Simulation summary

DFT (r2SCAN) gives Ge2Rh2Sr3 (I4/mmm, #139) a V/N of 30 Å³/atom.
r²SCAN+rVV10 predicts that KCuH2 (I4/mcm) has a V/N of 15 Å³/atom.
DFT (r2SCAN) gives KLiO3Se (Cmc2_1, #36) a V/N of 15 Å³/atom.
DFT (r2SCAN) predicts that Ba3Lu2MoO9 (P-3m1) has a V/N of 15 Å³/atom.
Experimentally, AlSi2Y2 (Immm) has a volume of 20.17 Å³/atom (diffraction). DFT (r2SCAN) gives AlSi2Y2 (Immm, #71) a V/N of 20 Å³/atom.
DFT (r2SCAN) predicts that LiNaS (P4/nmm, #129) has a V/N of 17 Å³/atom.
Measurements on V3Te4 (C2/m) find a volume of 22.29 Å³/atom (diffraction). r²SCAN+rVV10 gives V3Te4 (C2/m) (no spin) a V/N of 21 Å³/atom.
r²SCAN+D4 predicts that Te2O3F2 (Pmn21) has a V/N of 17 Å³/atom.
DFT (r2SCAN) predicts that O6PtRh2Sr (Cmmm, #65) has a V/N of 12 Å³/atom.
When CsPPbS4 (Pnma) is measured, the volume is 28.09 Å³/atom (293 K, diffraction). r²SCAN+rVV10 gives CsPPbS4 (Pnma, #62) a V/N of 28 Å³/atom.
r²SCAN+U gives inverse spinel Al2NiO4 (Imma, #74) a V/N of 9 Å³/atom.
r²SCAN+rVV10 gives CsO6ScSn2 (Immm, #71) a V/N of 16 Å³/atom.
DFT (r2SCAN) predicts that BaPd2Zn2 (I4/mmm) has a V/N of 21 Å³/atom.
DFT (r2SCAN) gives CaInF3 (R3m) a V/N of 18 Å³/atom.
DFT (r2SCAN) predicts that CdH3Rh (Pm-3m, #221) has a V/N of 9 Å³/atom.
DFT (r2SCAN) predicts that AlCoO3 (R3c, #161) has a V/N of 8 Å³/atom.